DFT results

According to r2SCAN, K2Ca3Si3O10 in C2/c (remark: without LO-TO splitting) has a highest Γ-point phonon frequency of 1078 cm-1.
At the r2SCAN level, H3 O9 P3 Sc2 in P6_3/m, hexagonal (remark: without LO-TO splitting) shows a highest Γ-point phonon frequency of 2507 cm-1.
At the r2SCAN+rVV10 level, Ag2 Fe1 Ga1 Te4 in P-4m2, tetragonal (remark: or more) shows a highest hole effective mass in any crystal direction of 50 m₀.
At the PBEsol level, C2 N3 Ti4 Zr1 in R-3m, rhombohedral shows a formation enthalpy of -1.51 eV/atom.
According to perturbation theory for the dielectric response (r2SCAN), Ca4 P3 Rb1 in R-3m, rhombohedral has a high-frequency dielectric constant ε_∞ used in the polaron model of 5.35.
At the HSE06 level, O1 S2 Sb2 in P4/nmm, tetragonal shows a calculated smallest direct gap of 0.49 eV.
At the r2SCAN+rVV10 level, AgBi2Se3Cl in P21/m shows a net magnetic moment μ of 0.00 μ_B/atom.
At the r2SCAN level, Ba5 Ge2 Tl1 in I4/mcm, tetragonal shows a spin polarization of the current (negative for minority spin) of -9 %, a minimum plasma energy ħω_p over all directions of 0.95 eV, a free-carrier plasma frequency along the direction where it is highest of 1.35 eV, a ρλ figure of merit of 91.3 10⁻¹⁶ Ω m², a best-axis ρλ product of 80.0 10⁻¹⁶ Ω m² and a product of bulk resistivity and mean free path along the least favourable axis of 126.9 10⁻¹⁶ Ω m².
According to r2SCAN, K1 Mo1 O4 Rb1 in C2/m, monoclinic has a frequency of the highest optical mode at q = 0 neglecting LO–TO splitting of 907 cm-1, a dominant Raman peak position (700–1400 cm⁻¹ window) of 907 cm-1, a differential Raman cross-section per unit volume of the most intense peak between 700 and 1400 cm⁻¹ of 93.7 10⁻⁹ per cm and steradian, a total Raman efficiency S_tot in the 700–1400 cm⁻¹ window without LO lines of 125.6 10⁻⁹ per cm and steradian and an integrated intensity of the strongest Raman peak between 700 and 1400 cm⁻¹ relative to the whole spectrum of 31 %.
According to r2SCAN+rVV10, I2 Mg1 Sb2 in R-3m, rhombohedral has an atomic volume of 35.5 Å³ per atom.
According to r2SCAN, ZrTi2S6 in C2/m has an electronic part of the relative permittivity (ε_el) of 11.27, a frequency of the lowest-lying optic mode at the zone centre of 54 cm-1, a maximum phonon frequency ω_max at Γ (with NAC) of 381 cm-1 and an average frequency of the IR-active modes of 104 cm-1.
At the optB86b-vdW level, Br1 Hg1 in C2/m, monoclinic shows a theoretical density of 7.43 g/cm3. Experimentally, Br1 Hg1 (I4/mmm) has a density of 7.51 g/cm³.
At the r2SCAN level, B4 Os1 Sr1 in Cmmm, orthorhombic (remark: the magnetic order is undecided) shows a largest site-resolved magnetic moment of 0.21 Bohr magnetons, a saturation magnetization of 0.00 T, a spin polarization ratio at the Fermi energy (absolute value) of 0.0 % and a ferromagnetic stabilization energy relative to the lowest competing magnetic order of -4 meV per magnetic atom.
At the derived from harmonic phonons (r2SCAN+U, with PBE+U's Born charges) level, F4 Li2 Ni1 in Imma, orthorhombic shows a C_V/V (r2SCAN+U, harmonic, T = 298 K) of 3.35 MJ/(m³·K).
At the r2SCAN level, Ca4Bi2O in I4/mmm shows a theoretical density of 5.33 g/cm3 and an E_coh per atom of 3.98 eV/atom.
According to HSE06, As2 Mg2 Sn1 in P-3m1, trigonal has a formation enthalpy of -0.42 eV/atom.
At the HSE06 level, As1 Cu3 S4 in Pmn2_1, orthorhombic shows a calculated smallest direct gap of 0.94 eV. In the lab, As1 Cu3 S4 (Pmn21) shows a smallest direct gap of 1.44 eV (optical and photocurrent spectra).
At the r2SCAN+rVV10 level, TiSb2O5 in Imm2 shows a theoretical density of 5.98 g/cm3, a ΔE vs. competing phases of 121 meV atom⁻¹ and an E_coh per atom of 5.15 eV/atom.
According to r2SCAN+rVV10, Hf2 N3 Sn1 in R-3m, rhombohedral has a formation enthalpy of -1.45 eV/atom.
According to r2SCAN with independent particles and HSE06's gap, at long wavelengths, Sn2SbSF5 in Pm has a zero-frequency birefringence at the independent-particle level of 0.268 and a zero-frequency IPA refractive index n(0) of 2.00.
At the r2SCAN+rVV10 level, Al1 Cu3 S4 in P-43m, cubic shows a net magnetic moment μ of 0.00 μ_B/atom.
According to r2SCAN, La3 Pt4 Zn4 in Immm, orthorhombic has a net magnetic moment μ of 0.00 μ_B/atom.
According to HSE06, Br1 Cd1 F5 Hg2 in P3m1, trigonal has a calculated smallest direct gap of 1.56 eV.
At the r2SCAN level, Ac3 La1 Ni1 in Pm-3m, cubic shows a theoretical density of 7.33 g/cm3, an E_coh per atom of 3.84 eV/atom and an electronic DOS g(E_F) of 1.158 per eV per atom.
At the PBEsol, Reuss's bound at 300 K level, ThRu4Sb12 in Im-3 shows a PBEsol-calculated K_Reuss at 300 K of 105.5 GPa.
At the r2SCAN+U level, NiCrF6 in R-3 shows a theoretical density of 4.00 g/cm3 and a ΔE vs. competing phases of -33 meV atom⁻¹.
According to Boltzmann equation in r2SCAN, Ga2UO6 in P-31m (temperature: 300) has a κ_l,avg at T = 300 K (r²SCAN) of 13.3 W/mK.
According to DD-r2SCANH, LiCa2SiN3 in C2/m has an excess of the smallest direct bandgap over the fundamental bandgap at the DD-r2SCANH level of 0.27 eV.
According to r2SCAN, C3 Th1 Y2 in P-3m1, trigonal has a formation enthalpy of -0.20 eV/atom.
At the r2SCAN+rVV10 level, Be1 F3 Na1 in Cc, monoclinic shows a frequency of the lowest-lying optic mode at the zone centre of 114 cm-1 and a maximum phonon frequency ω_max at Γ (with NAC) of 1066 cm-1.
At the G0W0 with spin-orbit coupling level, Au1 Cs1 S1 in Cmcm, orthorhombic shows a calculated VBM–CBM gap of 3.26 eV.
According to r2SCAN, defect chalcopyrite ZnGa2Se4 has an electronic part of the relative permittivity (ε_el) of 6.83.